Calculated properties

compound  symmetry  system  method  remark  result  measured
CeORbSe  Pmm2  -  DFT-PBEsol  -  cell volume per atom 30.5 Å^3/atom  -
lead germanide Pb5Ge11  P3m1  under biaxial strain of +1% in the (0001) plane  PET-OMat-S (machine-learned potential)  -  energy difference ΔE with respect to the unstrained lattice 1.659 meV atom⁻¹; average in-plane stress (tensile positive) 0.881 GPa  -
Al2GaInOS5  P1  under biaxial strain of +3% in the (001) plane  DFT-PBEsol  -  longest In–X distance (X = first-shell neighbor) 2.744 Å; strain along the (001) plane normal -1.633 %  -
Mg-Cu compound MgCu2  I4/mmm  [100] axis strained uniaxially by +3%  DFT-PBE  doubtful  energy difference ΔE with respect to the unstrained lattice -1.028 meV atom⁻¹  -
rock salt NNb  -  -  DFT-PBEsol  -  cell volume per atom 10.4 Å^3/atom  volume = 10.47 Å³/atom (diffraction)
Cd4SSeTe2  Cm  -  Stillinger-Weber (force field)  -  cell volume per atom 29.9 Å^3/atom  -
Ta-Mo-Co compound TaMoCo6  P4/mmm  -  PET-OMat-S (machine-learned potential)  without LO-TO splitting  maximum zone-center phonon frequency (no LO-TO splitting) 252 1/cm  -
lutetium selenide LuSe  P63/mmc  -  BLYP  doubtful: it includes the strain energy of another functional's geometry  energy relative to the rock-salt phase 17.45 meV atom⁻¹  -
W2Mo2Se7Te  Pm  +1.5% biaxial strain in the (100) plane  GLLB-SC  -  theoretical min. direct gap 1.594 eV  -
Al3AsP2  P3m1  [0001] axis strained uniaxially by -1%  DFT-PBEsol  -  cell length a 3.926 Å; length of lattice vector c 9.499 Å; density 2.852 g/cm^3; average nearest-neighbour interatomic distance 2.374 Å; minimum first-shell coordination distance d_min of P 2.358 Å; longest P–X distance (X = first-shell neighbor) 2.386 Å  -
GaIn3SSe3  P3m1  -  GW (G0W0 from PBE)  -  theoretical band-gap energy 1.07 eV  -
SSeZr  -  two-dimensional structure, in-plane strain: +1%, biaxial  SevenNet-0 (machine-learned potential)  without LO-TO splitting  maximum zone-center phonon frequency (no LO-TO splitting) 304 1/cm  -
orthorhombic P2Si  Pbam  -  r2SCAN+D4  -  theoretical min. direct gap 1.349 eV  optical gap = 1.89 eV (300 K, optical absorption)
Al2As6In5P  Imm2  under biaxial strain of -1% in the (001) plane  PET-OMat-S+D3(BJ) (machine-learned potential)  -  cell volume per atom 26.1 Å^3/atom  -
strontium niobium zirconium oxide Sr2NbZrO6  P4/mmm  P = 10 GPa  DFT-PBEsol  -  cell length a 3.997 Å; length of lattice vector c 8.011 Å; density 5.908 g/cm^3; average nearest-neighbour interatomic distance 2.154 Å; minimum first-shell coordination distance d_min of O 1.965 Å; longest O–X distance (X = first-shell neighbor) 2.040 Å  -
HfO8Si2Sn  I-4m2  (110) biaxial strain, ε∥ = +2%, ε⊥ = 0  DFT-PBEsol  -  energy difference ΔE with respect to the unstrained lattice 13.13 meV atom⁻¹; average in-plane stress (tensile positive) 9.405 GPa  -
CSTa2  Amm2  under biaxial strain of +1.6% in the (001) plane  DFT-PBEsol  -  cell volume per atom 14.4 Å^3/atom  -
calcium mercury hydride Ca2HgH6  I4/mmm  -  DFT-r2SCAN  -  density 4.650 g/cm^3; average nearest-neighbour interatomic distance 2.083 Å; cell length a 4.030 Å; length of lattice vector c 12.61 Å; average distance from the Ca site to its 4 nearest neighbors 2.315 Å  -
Cu-Zr compound CuZr  Cm  (010) biaxial strain, ε∥ = +2%, ε⊥ = 0  PET-OMAD-S (machine-learned potential)  -  energy difference ΔE with respect to the unstrained lattice 9.950 meV atom⁻¹; average in-plane stress (tensile positive) 4.510 GPa  -
Sb2SeTe2  R3m  [1-100] axis strained uniaxially by -0.5%  PBE+D3(BJ)  -  theoretical min. direct gap 0.207 eV  unstrained Sb2SeTe2 (alloy, R-3m): band gap = 0.24 eV (300 K, infrared transmission)
N8SiZr5  I-4  -  PBE0@PBE  -  theoretical band-gap energy 3.23 eV  -
hexagonal MoP  -  -  DFT-PBEsol  without LO-TO splitting  maximum zone-center phonon frequency (no LO-TO splitting) 412 1/cm  highest zone-centre phonon = 409 cm⁻¹ (single crystal, Raman at room temperature)
Co-Pd-Ni compound Co3Pd5Ni2  P3m1  P = 2.5 GPa  DFT-PBE  -  magnetic moment 0.84 μB/atom  -
O3SiZn  R32  [11-20] axis strained uniaxially by +3%  MACE-MPA-0 (machine-learned potential)  -  cell volume per atom 9.3 Å^3/atom  unstrained O3SiZn (C2/c): volume = 11.05 Å³/atom (diffraction)